First-principles data

We ran HSE06 on monoclinic CaLa2O6Sn (P21/c) and found that its theoretical smallest direct gap is 6.18 eV.
When orthorhombic BaCuS3Sc (Cmcm) is calculated with HSE06, the theoretical smallest direct gap is 2.00 eV. Measurements on BaCuS3Sc (Cmcm) find a band gap of 2.06 eV (powder, diffuse reflection spectroscopy).
We ran HSE06 on orthorhombic La2O6W (P212121) and found that its theoretical smallest direct gap is 4.82 eV.
We ran HSE06 on tetragonal P2S6Th (P42/m) and found that its theoretical smallest direct gap is 3.66 eV and its theoretical SOC-corrected band gap is 3.50 eV.
When tetragonal hafnium germanate (HfGeO4) (I41/amd) is calculated with HSE06, the theoretical smallest direct gap is 6.29 eV and the density is 7.51 g/cm^3.
We ran r2SCAN on Cu2Nb4O11 (C2/c) and found that its theoretical smallest direct gap is 1.18 eV.
When monoclinic CaMgNa2O8P2 (P21/c) is calculated with HSE06, the theoretical smallest direct gap is 7.18 eV.
We ran HSE06 on tetragonal indium arsenate (InAsO4) (I-4) and found that its theoretical smallest direct gap is 5.12 eV, its theoretical SOC-corrected band gap is 4.78 eV, its density is 3.54 g/cm^3 and its signed distance to the hull of all other phases (positive above) is 75 meV/atom.
When rhombohedral Ga9Sb7Se9 (R3) is calculated with HSE06, the theoretical smallest direct gap is 1.26 eV and the theoretical SOC-corrected band gap is 1.11 eV.
We ran HSE06 on orthorhombic LaO3Tl (Pnma) and found that its theoretical smallest direct gap is 1.94 eV and its theoretical SOC-corrected band gap is 1.91 eV.
When tetragonal GeHf3O8 (I-42m) is calculated with HSE06, the theoretical smallest direct gap is 6.10 eV and the theoretical SOC-corrected band gap is 6.10 eV.
When Pr3CBr5 (C2/m) is calculated with HSE06 (remark: 4f levels left out), the theoretical smallest direct gap is 2.80 eV and the theoretical SOC-corrected band gap is 2.80 eV.